Calculated properties

formula  space group  method  result  experimental value
In5P2As3  Cm  DFT-HSE06  computed smallest direct gap 0.756 eV  In5P2As3 (alloy, F-43m): band gap = 0.79 eV (film, 77 K, photoluminescence)
AuRb₂I  R3m  sX-LDA  computed smallest direct gap 2.905 eV  -
ZnLiCsS₂  I4̄m2  ωB97X  computed smallest direct gap 8.418 eV  -
Cd2Hg2ZnSe5  R3m  HSEsol  computed smallest direct gap 0.553 eV; hole mass (harmonic mean over directions) 0.154 m_e  -